crystal & space group & case & experiment & theory & result \\
\hline
pyrochlore Cd$_2$Ta$_2$O$_7$ & - & - & - & r2SCAN, harmonic & min ω$_{opt}$(Γ) (r2SCAN, < 0 if imaginary) 42 cm^-1; r2SCAN frequency of the highest-lying Γ phonon before the LO-TO correction 921 cm^-1; lowest cell-doubling phonon frequency (r2SCAN, negative if imaginary) 33 cm^-1; largest-magnitude imaginary frequency in the r2SCAN phonon spectrum (shown as negative, 0 if none) 0 cm^-1; maximum phonon energy ħω_max (r²SCAN) 927 cm^-1; average phonon frequency ⟨ω⟩ calculated with r2SCAN 316 cm^-1 \\
cubic SnGeF$_6$ & Fm$\bar{3}$m & - & - & r2SCAN, harmonic & min ω$_{opt}$(Γ) (r2SCAN, < 0 if imaginary) -42 cm^-1; r2SCAN frequency of the highest-lying Γ phonon before the LO-TO correction 622 cm^-1; lowest cell-doubling phonon frequency (r2SCAN, negative if imaginary) -62 cm^-1; largest-magnitude imaginary frequency in the r2SCAN phonon spectrum (shown as negative, 0 if none) -62 cm^-1; maximum phonon energy ħω_max (r²SCAN) 648 cm^-1 \\
ZnSc2Se4 & Fd-3m & - & - & r2SCAN, harmonic & min ω$_{opt}$(Γ) (r2SCAN, < 0 if imaginary) 75 cm^-1; r2SCAN frequency of the highest-lying Γ phonon before the LO-TO correction 308 cm^-1; lowest cell-doubling phonon frequency (r2SCAN, negative if imaginary) 48 cm^-1; largest-magnitude imaginary frequency in the r2SCAN phonon spectrum (shown as negative, 0 if none) 0 cm^-1; maximum phonon energy ħω_max (r²SCAN) 309 cm^-1; average phonon frequency ⟨ω⟩ calculated with r2SCAN 159 cm^-1 \\
MgCdSi2As4 & I-4 & - & - & r2SCAN+rVV10, harmonic & min ω$_{opt}$(Γ) (r2SCAN, < 0 if imaginary) 63 cm^-1; r2SCAN frequency of the highest-lying Γ phonon before the LO-TO correction 394 cm^-1; lowest cell-doubling phonon frequency (r2SCAN, negative if imaginary) 49 cm^-1; largest-magnitude imaginary frequency in the r2SCAN phonon spectrum (shown as negative, 0 if none) 0 cm^-1; maximum phonon energy ħω_max (r²SCAN) 420 cm^-1; average phonon frequency ⟨ω⟩ calculated with r2SCAN 214 cm^-1 \\
monoclinic PaSbO$_5$ & C2/c & - & - & r2SCAN, harmonic & min ω$_{opt}$(Γ) (r2SCAN, < 0 if imaginary) 87 cm^-1; r2SCAN frequency of the highest-lying Γ phonon before the LO-TO correction 833 cm^-1; lowest cell-doubling phonon frequency (r2SCAN, negative if imaginary) 60 cm^-1; largest-magnitude imaginary frequency in the r2SCAN phonon spectrum (shown as negative, 0 if none) 0 cm^-1; maximum phonon energy ħω_max (r²SCAN) 903 cm^-1; average phonon frequency ⟨ω⟩ calculated with r2SCAN 355 cm^-1 \\
orthorhombic Sr$_2$PdGe & Amm2 & - & - & r2SCAN, harmonic & min ω$_{opt}$(Γ) (r2SCAN, < 0 if imaginary) 51 cm^-1; r2SCAN frequency of the highest-lying Γ phonon before the LO-TO correction 207 cm^-1; lowest cell-doubling phonon frequency (r2SCAN, negative if imaginary) 38 cm^-1; largest-magnitude imaginary frequency in the r2SCAN phonon spectrum (shown as negative, 0 if none) 0 cm^-1; maximum phonon energy ħω_max (r²SCAN) 207 cm^-1; average phonon frequency ⟨ω⟩ calculated with r2SCAN 103 cm^-1 \\
monoclinic TiNb$_4$C$_4$ & C2/m & - & - & r2SCAN, harmonic & min ω$_{opt}$(Γ) (r2SCAN, < 0 if imaginary) 171 cm^-1; r2SCAN frequency of the highest-lying Γ phonon before the LO-TO correction 701 cm^-1; lowest cell-doubling phonon frequency (r2SCAN, negative if imaginary) 95 cm^-1; largest-magnitude imaginary frequency in the r2SCAN phonon spectrum (shown as negative, 0 if none) 0 cm^-1; maximum phonon energy ħω_max (r²SCAN) 701 cm^-1; average phonon frequency ⟨ω⟩ calculated with r2SCAN 397 cm^-1 \\
Na3As-type Na$_3$Sb & - & - & - & r2SCAN+rVV10, harmonic & min ω$_{opt}$(Γ) (r2SCAN, < 0 if imaginary) 47 cm^-1; r2SCAN frequency of the highest-lying Γ phonon before the LO-TO correction 206 cm^-1; lowest cell-doubling phonon frequency (r2SCAN, negative if imaginary) 31 cm^-1; largest-magnitude imaginary frequency in the r2SCAN phonon spectrum (shown as negative, 0 if none) -17 cm^-1; maximum phonon energy ħω_max (r²SCAN) 220 cm^-1 \\
rhombohedral Sr$_3$Sc$_4$O$_9$ & R3 & - & - & r2SCAN, harmonic & min ω$_{opt}$(Γ) (r2SCAN, < 0 if imaginary) 41 cm^-1; r2SCAN frequency of the highest-lying Γ phonon before the LO-TO correction 732 cm^-1; lowest cell-doubling phonon frequency (r2SCAN, negative if imaginary) -16 cm^-1; largest-magnitude imaginary frequency in the r2SCAN phonon spectrum (shown as negative, 0 if none) -16 cm^-1; maximum phonon energy ħω_max (r²SCAN) 732 cm^-1 \\
monoclinic MgScAlO$_4$ & P2$_1$/m & - & MgScAlO4 (alloy, R-3m): highest zone-centre phonon 840 cm⁻¹ (polarised Raman scattering) & r2SCAN, harmonic & min ω$_{opt}$(Γ) (r2SCAN, < 0 if imaginary) 143 cm^-1; r2SCAN frequency of the highest-lying Γ phonon before the LO-TO correction 812 cm^-1; lowest cell-doubling phonon frequency (r2SCAN, negative if imaginary) 73 cm^-1; largest-magnitude imaginary frequency in the r2SCAN phonon spectrum (shown as negative, 0 if none) 0 cm^-1; maximum phonon energy ħω_max (r²SCAN) 866 cm^-1; average phonon frequency ⟨ω⟩ calculated with r2SCAN 424 cm^-1 \\
rock-salt HfN & Fm-3m & - & - & r2SCAN, harmonic & min ω$_{opt}$(Γ) (r2SCAN, < 0 if imaginary) 492 cm^-1; r2SCAN frequency of the highest-lying Γ phonon before the LO-TO correction 492 cm^-1; lowest cell-doubling phonon frequency (r2SCAN, negative if imaginary) 118 cm^-1; largest-magnitude imaginary frequency in the r2SCAN phonon spectrum (shown as negative, 0 if none) 0 cm^-1; maximum phonon energy ħω_max (r²SCAN) 535 cm^-1; average phonon frequency ⟨ω⟩ calculated with r2SCAN 313 cm^-1 \\
grattarolaite (Fe$_3$O$_3$(PO$_4$)) & - & - & - & harmonic phonons (r2SCAN, with PBEsol+U's Born charges) & min ω$_{opt}$(Γ) (r2SCAN, < 0 if imaginary) 48 cm^-1; r2SCAN frequency of the highest-lying Γ phonon before the LO-TO correction 1069 cm^-1; lowest cell-doubling phonon frequency (r2SCAN, negative if imaginary) 64 cm^-1; largest-magnitude imaginary frequency in the r2SCAN phonon spectrum (shown as negative, 0 if none) 0 cm^-1; maximum phonon energy ħω_max (r²SCAN) 1133 cm^-1; average phonon frequency ⟨ω⟩ calculated with r2SCAN 427 cm^-1 \\
tetragonal Mg$_3$Zn$_{12}$SnSe$_{16}$ & I$\bar{4}$m2 & - & - & r2SCAN, harmonic & min ω$_{opt}$(Γ) (r2SCAN, < 0 if imaginary) -20 cm^-1; r2SCAN frequency of the highest-lying Γ phonon before the LO-TO correction 302 cm^-1; lowest cell-doubling phonon frequency (r2SCAN, negative if imaginary) -26 cm^-1; largest-magnitude imaginary frequency in the r2SCAN phonon spectrum (shown as negative, 0 if none) -26 cm^-1; maximum phonon energy ħω_max (r²SCAN) 306 cm^-1 \\
VS3 & P21/m & - & - & harmonic phonons (r2SCAN+rVV10, with PBEsol+U's Born charges) & min ω$_{opt}$(Γ) (r2SCAN, < 0 if imaginary) 80 cm^-1; r2SCAN frequency of the highest-lying Γ phonon before the LO-TO correction 603 cm^-1; lowest cell-doubling phonon frequency (r2SCAN, negative if imaginary) 18 cm^-1; largest-magnitude imaginary frequency in the r2SCAN phonon spectrum (shown as negative, 0 if none) 0 cm^-1; maximum phonon energy ħω_max (r²SCAN) 613 cm^-1; average phonon frequency ⟨ω⟩ calculated with r2SCAN 266 cm^-1 \\
trigonal In$_2$Te & P$\bar{3}$m1 & - & - & r2SCAN+rVV10, harmonic & min ω$_{opt}$(Γ) (r2SCAN, < 0 if imaginary) 73 cm^-1; r2SCAN frequency of the highest-lying Γ phonon before the LO-TO correction 116 cm^-1; lowest cell-doubling phonon frequency (r2SCAN, negative if imaginary) 26 cm^-1; largest-magnitude imaginary frequency in the r2SCAN phonon spectrum (shown as negative, 0 if none) 0 cm^-1; maximum phonon energy ħω_max (r²SCAN) 121 cm^-1; average phonon frequency ⟨ω⟩ calculated with r2SCAN 77 cm^-1 \\
orthorhombic BaSnS$_3$ & Pnma & - & - & r2SCAN+rVV10, harmonic & min ω$_{opt}$(Γ) (r2SCAN, < 0 if imaginary) 49 cm^-1; r2SCAN frequency of the highest-lying Γ phonon before the LO-TO correction 333 cm^-1; lowest cell-doubling phonon frequency (r2SCAN, negative if imaginary) 27 cm^-1; largest-magnitude imaginary frequency in the r2SCAN phonon spectrum (shown as negative, 0 if none) 0 cm^-1; maximum phonon energy ħω_max (r²SCAN) 340 cm^-1; average phonon frequency ⟨ω⟩ calculated with r2SCAN 180 cm^-1 \\
GaNaTe2 & I4/mcm & - & - & r2SCAN, harmonic & min ω$_{opt}$(Γ) (r2SCAN, < 0 if imaginary) 55 cm^-1; r2SCAN frequency of the highest-lying Γ phonon before the LO-TO correction 230 cm^-1; lowest cell-doubling phonon frequency (r2SCAN, negative if imaginary) 27 cm^-1; largest-magnitude imaginary frequency in the r2SCAN phonon spectrum (shown as negative, 0 if none) 0 cm^-1; maximum phonon energy ħω_max (r²SCAN) 238 cm^-1; average phonon frequency ⟨ω⟩ calculated with r2SCAN 109 cm^-1 \\
CaAg3In2 & C2/m & - & - & r2SCAN, harmonic & min ω$_{opt}$(Γ) (r2SCAN, < 0 if imaginary) 23 cm^-1; r2SCAN frequency of the highest-lying Γ phonon before the LO-TO correction 174 cm^-1; lowest cell-doubling phonon frequency (r2SCAN, negative if imaginary) 8 cm^-1; largest-magnitude imaginary frequency in the r2SCAN phonon spectrum (shown as negative, 0 if none) 0 cm^-1; maximum phonon energy ħω_max (r²SCAN) 175 cm^-1; average phonon frequency ⟨ω⟩ calculated with r2SCAN 101 cm^-1 \\
Nb & Pm-3n & - & - & r2SCAN, harmonic & min ω$_{opt}$(Γ) (r2SCAN, < 0 if imaginary) 55 cm^-1; r2SCAN frequency of the highest-lying Γ phonon before the LO-TO correction 228 cm^-1; lowest cell-doubling phonon frequency (r2SCAN, negative if imaginary) -86 cm^-1; largest-magnitude imaginary frequency in the r2SCAN phonon spectrum (shown as negative, 0 if none) -86 cm^-1; maximum phonon energy ħω_max (r²SCAN) 236 cm^-1 \\
orthorhombic BaCuInS$_3$ & Cmcm & - & - & r2SCAN, harmonic & min ω$_{opt}$(Γ) (r2SCAN, < 0 if imaginary) 51 cm^-1; r2SCAN frequency of the highest-lying Γ phonon before the LO-TO correction 282 cm^-1; lowest cell-doubling phonon frequency (r2SCAN, negative if imaginary) 30 cm^-1; largest-magnitude imaginary frequency in the r2SCAN phonon spectrum (shown as negative, 0 if none) 0 cm^-1; maximum phonon energy ħω_max (r²SCAN) 284 cm^-1; average phonon frequency ⟨ω⟩ calculated with r2SCAN 155 cm^-1 \\
hexagonal CoRu$_3$ & P6$_3$/mmc & - & - & r2SCAN, harmonic & min ω$_{opt}$(Γ) (r2SCAN, < 0 if imaginary) 124 cm^-1; r2SCAN frequency of the highest-lying Γ phonon before the LO-TO correction 269 cm^-1; lowest cell-doubling phonon frequency (r2SCAN, negative if imaginary) 104 cm^-1; largest-magnitude imaginary frequency in the r2SCAN phonon spectrum (shown as negative, 0 if none) 0 cm^-1; maximum phonon energy ħω_max (r²SCAN) 290 cm^-1; average phonon frequency ⟨ω⟩ calculated with r2SCAN 196 cm^-1 \\
CaC2-type BaO$_2$ & - & - & highest zone-centre phonon 843 cm⁻¹ (powder, Raman) & r2SCAN, harmonic & min ω$_{opt}$(Γ) (r2SCAN, < 0 if imaginary) 169 cm^-1; r2SCAN frequency of the highest-lying Γ phonon before the LO-TO correction 908 cm^-1; lowest cell-doubling phonon frequency (r2SCAN, negative if imaginary) 64 cm^-1; largest-magnitude imaginary frequency in the r2SCAN phonon spectrum (shown as negative, 0 if none) 0 cm^-1; maximum phonon energy ħω_max (r²SCAN) 912 cm^-1; average phonon frequency ⟨ω⟩ calculated with r2SCAN 251 cm^-1 \\
monoclinic La$_7$LuCu$_{16}$O$_{32}$ & C2 & element: Lu & - & harmonic phonons (r2SCAN, with PBEsol+U's Born charges) & min ω$_{opt}$(Γ) (r2SCAN, < 0 if imaginary) 70 cm^-1; r2SCAN frequency of the highest-lying Γ phonon before the LO-TO correction 626 cm^-1; lowest cell-doubling phonon frequency (r2SCAN, negative if imaginary) 40 cm^-1; largest-magnitude imaginary frequency in the r2SCAN phonon spectrum (shown as negative, 0 if none) 0 cm^-1; maximum phonon energy ħω_max (r²SCAN) 629 cm^-1; average phonon frequency ⟨ω⟩ calculated with r2SCAN 328 cm^-1 \\
tetragonal Sr$_{23}$Ca$_8$CrO$_{32}$ & P4/mmm & - & - & harmonic phonons (r2SCAN, with PBEsol+U's Born charges) & min ω$_{opt}$(Γ) (r2SCAN, < 0 if imaginary) 69 cm^-1; r2SCAN frequency of the highest-lying Γ phonon before the LO-TO correction 469 cm^-1; lowest cell-doubling phonon frequency (r2SCAN, negative if imaginary) -40 cm^-1; largest-magnitude imaginary frequency in the r2SCAN phonon spectrum (shown as negative, 0 if none) -40 cm^-1; maximum phonon energy ħω_max (r²SCAN) 495 cm^-1 \\